Task: estimate the r2SCAN meta-GGA result for B7As3Bi4 [R3m].
Answer: cell volume per atom 17.6 Å3/atom

Task: estimate the PBEsol+DMFT result for Fe5Ge2 [Ibam] ((001) biaxial strain, ε = -1%).
Answer: max. long-lived d moment (PM state) 2.059 Bohr magnetons and max. d-shell μ_inst 2.443 Bohr magnetons

Q: What does r2SCAN meta-GGA give for ScPd6Te [P4/mmm]?
A: The elastic constant C33 is 195.0 GPa, the elastic constant C44 is 53.78 GPa, the isotropic Poisson ratio (VRH) is 0.349, the longitudinal wave velocity of the polycrystalline aggregate is 4.580 km/s, the speed of sound (shear waves, polycrystal) is 2.205 km/s and the Θ_D (elastic) is 291.7 K.

Experiment gives NbSi2 (P6222) a bulk modulus of 191.5 GPa (single crystal, resonant ultrasound spectroscopy).
Task: estimate the PET-OMat-S (machine-learned potential) result for C11b niobium disilicide.
Answer: incompressibility 158 GPa

Task: estimate the N12 result for AlBiO3 [C2/m] (lattice fixed to that of ScBiO3).
Answer: average electron effective mass 0.85 m0

Task: estimate the MN15-L result for Y2Se3 (yttrium sesquiselenide) [P-3m1] (+2.25% [1-100]/[0001] shear strain).
Answer: computed band gap E_g 1.51 eV

Q: What does SOGGA give for PdNiSn [P4/nmm]?
A: The cell volume per atom is 15.5 Å3/atom.

When unstrained FeGe (hexagonal, P6/mmm) is measured, the ordered moment is 1.7 μB (for Fe, neutron diffraction).
Task: estimate the r2SCAN meta-GGA result for hexagonal iron germanide (uniaxially strained by +0.8% along [11-20]).
Answer: D(E) averaged from about 0.2 eV below to about 0.2 eV above E_F 0.524 states/eV per atom, spin polarization ratio near the Fermi energy 1.06 % and highest spin moment of any atom 2.384 Bohr magnetons

Q: What does rMS-RPBEl give for V7Ru [Im-3m]?
A: The cell volume per atom is 13.3 Å3/atom.

Task: estimate the revTPSS result for MnPb3S2Te2 [R-3m].
Answer: highest spin moment of any atom 4.383 Bohr magnetons

Q: What does r2SCAN meta-GGA give for Ba2Fe2OSe2Br2 [I4/mmm]?
A: The cell volume per atom is 23.5 Å3/atom.

Task: estimate the DFT-LDA result for Bi2Te3-type diindium tritelluride [R-3m] (at 0.5 gigapascals).
Answer: D(E) averaged from about 0.2 eV below to about 0.2 eV above E_F 0.309 states/eV per atom

Task: estimate the r2SCAN meta-GGA result for RbYbSe2 [P63/mmc].
Answer: cell volume per atom 29.5 Å3/atom

Task: estimate the DFT-LDA result for Sn2Si2CGe3 [Cmm2].
Answer: computed band gap E_g 0.00 eV

Task: estimate the PET-MAD-S 1.6 (machine-learned potential) result for Ta2NbS4 [Pm].
Answer: E_f -1.25 eV atom⁻¹

Experiment gives ZnS (P63mc) a volume of 19.81 Å³/atom (4-layer polytype, diffraction).
Task: estimate the r2SCAN meta-GGA result for 4H-zinc sulphide (P63mc before relaxation).
Answer: cell volume per atom 19.6 Å3/atom

Q: What does GGA-PBEsol give for Fe2Cu4SeS3 [Cm]?
A: The D(E) averaged from about 0.2 eV below to about 0.2 eV above E_F is 0.483 states/eV per atom.

Task: estimate the PBEsol+DMFT result for Ca3RhCu [P21/m] ((100) biaxial strain, ε = -1.6%).
Answer: max. long-lived d moment (PM state) 0.008 Bohr magnetons, max. d-shell μ_inst 0.873 Bohr magnetons and quasi-particle mass in units of the bare band mass 1.011

Q: What does GGA-PBEsol give for Co5PdAl6 [Cmmm] (uniaxially strained by +1% along [010])?
A: The longest Al bond length in the first coordination shell is 2.994 angstrom and the strain averaged over the two transverse directions is -0.342 %.

Q: What does PBEsol+DMFT give for MnCo2Al [Fm-3m]?
A: The computed band gap E_g is 0.00 eV.

Q: What does DFT-LDA give for Ru2CoSi [F-43m]?
A: The net spin moment is 0.51 Bohr magnetons per atom.

Q: What does HSE12s give for tetragonal TiRh (uniaxially strained by -1.5% along [001])?
A: The average band velocity magnitude at E_F is 5.459 10⁵ m/s.

Q: What does HSE06@PBE give for HfZrO4 [Pc]?
A: The computed band gap E_g is 5.95 eV.

Q: What does r2SCAN+SOC give for BaPdSb2 [Cmcm] (remark: doubtful: it includes the strain energy of another functional's geometry)?
A: The E_f is -0.91 eV atom⁻¹.